First-principles data

Q: What does PBE+D3(BJ) give for ordered Zr0.5Ti0.5Te2 [P2/m, no. 10]?
A: The unit cell dimension a is 6.418 Å, the lattice constant b is 3.774 Å, the c-axis lattice parameter is 6.575 Å, the crystallographic density D_x is 6.772 g/cm^3, the average nearest-neighbor distance is 2.788 Å and the lattice parameter β (conventional cell) is 90.19 deg.
As measured, it has c = 6.55 Å (X-ray diffraction, on the paper's own axes).

Task: estimate the GGA-PBEsol result for altaite (lead telluride).
Answer: unit cell dimension a 6.432 Å
Experimentally, PbTe (Fm-3m) has a = 6.454 Å (fcc, 298 K).

Q: What does GGA-PBEsol give for Al2NbNi [I-4m2, no. 119]?
A: The unit cell dimension a is 3.773 Å and the c-axis lattice parameter is 8.099 Å.

Q: What does PBE+D3(BJ) give for Si_Sb (3-fold site) in SSb2SeTe [R3m, no. 160] (1 of 14 replaced)?
A: The unit cell dimension a is 4.054 Å, the c-axis lattice parameter is 28.34 Å, the doped-site bond distance d_avg, averaged over the 3 nearest neighbours is 2.200 Å and the volume change per atom is -0.301 %.

Task: estimate the GGA-PBE result for Sn_Al in AlRu2Ta [P4/mmm, no. 123] (1 of 8 replaced).
Answer: unit cell dimension a 3.129 Å, c-axis lattice parameter 6.131 Å, doped-site bond distance d_avg, averaged over the 8 nearest neighbours 2.712 Å and volume change per atom 1.316 %

Task: estimate the PBE+D3(BJ) result for Sb_S (site 1 of 4) in S4Se4Sn3Zr [P3m1, no. 156] (1 of 12 replaced).
Answer: unit cell dimension a 3.733 Å, c-axis lattice parameter 23.89 Å, doped-site bond distance d_avg, averaged over the 3 nearest neighbours 2.921 Å and volume change per atom 1.153 %

Q: What does GGA-PBEsol give for ordered PbSe0.8Te0.2 [R-3m, no. 166]?
A: The unit cell dimension a is 4.363 Å, the c-axis lattice parameter is 53.41 Å, the crystallographic density D_x is 8.370 g/cm^3, the average nearest-neighbor distance is 3.069 Å and the min. internuclear distance is 3.052 Å.

Task: estimate the r2SCAN+D3(BJ) result for W2Se3S [Cm].
Answer: unit cell dimension a 13.08 Å, lattice constant b 3.268 Å, c-axis lattice parameter 5.657 Å, crystallographic density D_x 8.831 g/cm^3, average nearest-neighbor distance 2.466 Å and lattice parameter β (conventional cell) 98.11 deg

Task: estimate the DFT-LDA result for N substituting for O (site 2 of 3) in In2Si2O7 [C2/m] (7.14% N).
Answer: unit cell dimension a 6.584 Å, lattice constant b 8.567 Å, c-axis lattice parameter 4.717 Å, doped-site bond distance d_avg, averaged over the 2 nearest neighbours 1.662 Å and volume change per atom 0.921 %

Q: What does GGA-PBEsol give for Nb_Ti (site 1 of 3) in CHfN3Ti3 [R3m, no. 160] (biaxial ε_∥ = +4.5% on (0001), doping level 1/12)?
A: The unit cell dimension a is 3.188 Å, the c-axis lattice parameter is 29.02 Å, the doped-site bond distance d_avg, averaged over the 6 nearest neighbours is 2.218 Å and the volume change per atom is 0.348 %.

Task: estimate the GGA-PBEsol result for N_C (next to 3 Si and 1 W) in C2SiW [P3m1, no. 156] (1 of 18 replaced).
Answer: unit cell dimension a 3.068 Å, c-axis lattice parameter 5.628 Å, doped-site bond distance d_avg, averaged over the 4 nearest neighbours 1.926 Å and volume change per atom -0.702 %

Q: What does GGA-PBEsol give for Bi substituting for Se in Zn2SSe [R3m] (14.3% Bi)?
A: The unit cell dimension a is 3.899 Å, the c-axis lattice parameter is 19.39 Å, the doped-site bond distance d_avg, averaged over the 4 nearest neighbours is 2.603 Å and the volume change per atom is 2.277 %.

Task: estimate the GGA-PBEsol result for KMgP [Cmme] (under -4.5% of biaxial strain in the (110) plane (on the ordered crystal's own axes)).
Answer: unit cell dimension a 5.970 Å, lattice constant b 6.383 Å and c-axis lattice parameter 7.185 Å

Q: What does GGA-PBEsol give for A15 Ta3Au [Pm-3n]?
A: The unit cell dimension a is 5.172 Å.
Measurements on it find a = 5.222 Å (Cr3Si type).

Task: estimate the r²SCAN result for C6SiSn5 [P31m, no. 157].
Answer: unit cell dimension a 6.030 Å and c-axis lattice parameter 5.698 Å

Task: estimate the GGA-PBEsol result for CTaV [P3m1, no. 156].
Answer: unit cell dimension a 3.001 Å, c-axis lattice parameter 4.703 Å, crystallographic density D_x 11.04 g/cm^3, average nearest-neighbor distance 2.082 Å and min. internuclear distance 2.042 Å

Task: estimate the GGA-PBEsol result for an isolated sheet of arsenic triselenide.
Answer: unit cell dimension a 4.137 Å, lattice constant b 12.02 Å, average nearest-neighbor distance 2.401 Å, out-of-plane distance between the outermost atoms 2.941 Å and average distance between Se and its 2 nearest neighbours 2.438 Å

Q: What does GGA-PBE give for Ag_Ru (site 3 of 3) in PtRu5 [P-6m2, no. 187] (biaxial ε_∥ = +1.5% on (0001), doping level 1/20)?
A: The unit cell dimension a is 2.776 Å, the c-axis lattice parameter is 13.00 Å, the doped-site bond distance d_avg, averaged over the 12 nearest neighbours is 2.754 Å and the volume change per atom is 0.597 %.

Q: What does r²SCAN give for ordered Ga0.5Al0.5As [P3m1, no. 156]?
A: The unit cell dimension a is 3.999 Å and the c-axis lattice parameter is 19.77 Å.

Task: estimate the r²SCAN result for Zr3NbC4 [R-3m].
Answer: unit cell dimension a 3.287 Å and c-axis lattice parameter 32.26 Å

Q: What does GGA-PBEsol give for ordered Ga0.75Al0.25P0.75As0.25 [R3m, no. 160]?
A: The unit cell dimension a is 3.888 Å, the c-axis lattice parameter is 38.12 Å, the crystallographic density D_x is 4.032 g/cm^3, the average nearest-neighbor distance is 2.366 Å and the min. internuclear distance is 2.349 Å.

Task: estimate the PBE+D3(BJ) result for Si_Ga (next to 1 Ga and 3 Se) in ordered In0.25Ga0.75Te0.25Se0.75 [P3m1, no. 156] (1 of 12 replaced).
Answer: unit cell dimension a 3.930 Å, c-axis lattice parameter 16.10 Å, doped-site bond distance d_avg, averaged over the 4 nearest neighbours 2.407 Å and volume change per atom -0.197 %

Q: What does GGA-PBE give for ordered Zr0.5Ti0.5O2 [Pmc2_1, no. 26]?
A: The unit cell dimension a is 3.902 Å, the lattice constant b is 9.436 Å and the c-axis lattice parameter is 6.199 Å.

Task: estimate the GGA-PBEsol result for O_C (next to 6 Ta) in CNNbTa [P3m1, no. 156] (1 of 8 replaced).
Answer: unit cell dimension a 3.099 Å, c-axis lattice parameter 10.54 Å, doped-site bond distance d_avg, averaged over the 6 nearest neighbours 2.262 Å and volume change per atom 0.032 %

Q: What does GGA-PBEsol give for La substituting for Ba in Ba2ZrPbO6 [Fm-3m] (1 in 8)?
A: The unit cell dimension a is 8.488 Å, the doped-site bond distance d_avg, averaged over the 12 nearest neighbours is 2.872 Å and the volume change per atom is 0.790 %.

Task: estimate the GGA-PBEsol result for Al2CoCu [P4/mmm, no. 123].
Answer: unit cell dimension a 2.844 Å, c-axis lattice parameter 5.992 Å, crystallographic density D_x 6.045 g/cm^3, average nearest-neighbor distance 2.482 Å and min. internuclear distance 2.455 Å

Task: estimate the r²SCAN result for Sb substituting for Ge in Ca2SnGe2 [P4/mbm] (12.5% Sb).
Answer: unit cell dimension a 7.529 Å, c-axis lattice parameter 4.457 Å, mean separation between the doped site and its nearest neighbour (NN) 2.656 Å and volume change per atom 2.962 %

Task: estimate the r²SCAN result for ordered Ga0.5Al0.5N [R3m, no. 160].
Answer: unit cell dimension a 3.135 Å, c-axis lattice parameter 15.36 Å, crystallographic density D_x 4.751 g/cm^3, average nearest-neighbor distance 1.902 Å and min. internuclear distance 1.884 Å

Task: estimate the GGA-PBE result for Ga3In2N6Sc [Cm, no. 8].
Answer: unit cell dimension a 12.41 Å, lattice constant b 3.378 Å, c-axis lattice parameter 8.056 Å, crystallographic density D_x 5.776 g/cm^3, average nearest-neighbor distance 2.025 Å and lattice parameter β (conventional cell) 104.8 deg

Task: estimate the PBE+D3(BJ) result for Ge_Sb (5-fold site) in antimony selenide [Pnma, no. 62] (1 of 16 replaced).
Answer: unit cell dimension a 11.84 Å, lattice constant b 3.967 Å, c-axis lattice parameter 11.18 Å, doped-site bond distance d_avg, averaged over the 5 nearest neighbours 2.848 Å and volume change per atom -0.332 %

Task: estimate the GGA-PBEsol result for AlPdY [P31m, no. 157].
Answer: unit cell dimension a 7.066 Å and c-axis lattice parameter 4.025 Å

Task: estimate the GGA-PBEsol result for Ge_Si in 3C-silicon carbide (1 of 16 replaced).
Answer: unit cell dimension a 4.372 Å, doped-site bond distance d_avg, averaged over the 4 nearest neighbours 1.959 Å and volume change per atom 0.873 %